DFT results

| crystal | space group | system | theory | remark | result | experiment |
|---|---|---|---|---|---|---|
| MoS₃SeW | P3m1 | neutral Li interstitial (Liᵢ), calculated in a cell of 24 atoms | PBE+D3(BJ) | - | calculated largest spacing between adjacent energy levels near the Fermi level 0.768 eV; calculated occupied-unoccupied gap 0.000 eV | - |
| Sr2TiO4 | Immm | under -0.75% of biaxial strain in the (100) plane | PBEsol | - | calculated largest spacing between adjacent energy levels near the Fermi level 2.008 eV; calculated occupied-unoccupied gap 2.008 eV | unstrained Sr2TiO4 (I4/mmm): band gap = 3.52 eV (powder, 295 K, diffuse reflectance) |
| GeO₈Zr₃ | I4̄2m | neutral antisite Ge on the Zr sublattice (Ge_Zr) (8-fold site), calculated in a cell of 24 atoms | HSE06@PBE | - | calculated largest spacing between adjacent energy levels near the Fermi level 3.643 eV; calculated occupied-unoccupied gap 3.643 eV | - |
| zirconium disulfide | - | neutral vacancy on the Zr sublattice (V_Zr) in a sheet, calculated in a cell of 36 atoms | PBE0@PBE | - | calculated largest spacing between adjacent energy levels near the Fermi level 2.997 eV; calculated occupied-unoccupied gap 2.997 eV | - |
| ordered W₀.₅Mo₀.₅O₃ | P4mm | Ta substituting for W (Ta_W), substitution level 1/4 | HSE03 | doubtful: the cells may be in different spin or electronic states, so their differences needn't come from the stated change | calculated largest spacing between adjacent energy levels near the Fermi level 0.705 eV | - |
| O₄Sn₃Zn | I4mm | - | HSE03 | - | calculated largest spacing between adjacent energy levels near the Fermi level 1.715 eV; calculated occupied-unoccupied gap 1.715 eV | - |
| CdO₆Sn₂Zn | R3 | neutral vacancy on the Zn sublattice (V_Zn), calculated in a cell of 40 atoms | PW91 | - | calculated largest spacing between adjacent energy levels near the Fermi level 1.473 eV; calculated occupied-unoccupied gap 0.000 eV | - |
| trigonal Se | P3221 | - | PBE+D3 | - | calculated largest spacing between adjacent energy levels near the Fermi level 0.409 eV; calculated occupied-unoccupied gap 0.409 eV | band gap = 1.8 eV (298 K) |
| CoF₄Li | P2₁/c | - | PBE0 | not the ground state | calculated largest spacing between adjacent energy levels near the Fermi level 4.745 eV; calculated occupied-unoccupied gap 4.745 eV; maximum site-projected spin moment 3.172 Bohr magnetons | ordered moment = 3.62 μB (for Co, at 2 K, by neutron diffraction, on a powder) |
| AsGa₃P₂ | I4̄m2 | - | LDA | - | calculated largest spacing between adjacent energy levels near the Fermi level 1.290 eV; calculated occupied-unoccupied gap 1.290 eV | - |
| γ-CuBr | F-43m | I substituting for Br, 1 in 16 | PBEsol | - | calculated largest spacing between adjacent energy levels near the Fermi level 0.396 eV; calculated occupied-unoccupied gap 0.396 eV | undoped CuBr (F-43m): band gap = 3.08 eV |
| AlGaIn₂N₄ | P3m1 | neutral vacancy on the In sublattice (V_In) (site 1 of 2), calculated in a cell of 32 atoms | PBE0 | - | calculated largest spacing between adjacent energy levels near the Fermi level 1.775 eV; calculated occupied-unoccupied gap 1.775 eV; total spin magnetic moment of the cell 3 Bohr magnetons; maximum site-projected spin moment 0.668 Bohr magnetons | - |